Simulation summary

Calculations on Ta2Te3 [C2/m, #12] with r²SCAN+rVV10, from the Fermi surface yield a mean plasma frequency of 1.68 eV.
Experiment gives LiNbO3 (R3c) a volume of 10.61 Å³/atom (293 K, diffraction). With HSE06, we obtain for ferroelectric LiNbO3 [R3c] a volume of 11 Å³ per atom.
With r²SCAN+rVV10, we obtain for Ga2Cu2TeSe3 [C2, #5] a magnetic moment of 0.0 μB per atom.
Calculations on Th4CuSe3 [I4/mmm, #139] with Boltzmann equation in r²SCAN+rVV10 (remark: without scattering by electrons; metallic, and in good metals electrons carry most of the heat; the lattice part leaves out scattering by electrons, so may be too high) yield a ratio of the best direction's lattice thermal conductivity to the worst's at 300 K by the Boltzmann equation in r2SCAN of 1.83, a lattice thermal conductivity in its worst direction at 300 K by the Boltzmann equation in r2SCAN of 14.65 W/(m K) and a mean lattice thermal conductivity at 300 K by the Boltzmann equation in r2SCAN of 22.79 W/(m K).
Measurements on MgFe2O4 (alloy, Fd-3m) find a shear modulus of 80.1 GPa (ultrasonics at 300 MPa). With r2SCAN, we obtain for magnesioferrite (magnesium ferrite) a shear modulus of 69 GPa and a Young's modulus of 183 GPa.
With r²SCAN+rVV10, we obtain for C15b Ni5Hf a magnetic moment of 0.2 μB per atom.
Calculations on ErCsTe2 [P63/mmc, #194] with a model fitted to full electron-phonon transport (PBEsol, on bands fitted to HSE06's) yield a best power factor with holes, as a mean over directions, by a model fitted to full matrix elements of 9.6 μW/(cm K²).
With HSE06, we obtain for Li2PbGeO4 [I-42m] a calculated band gap of 4.0 eV.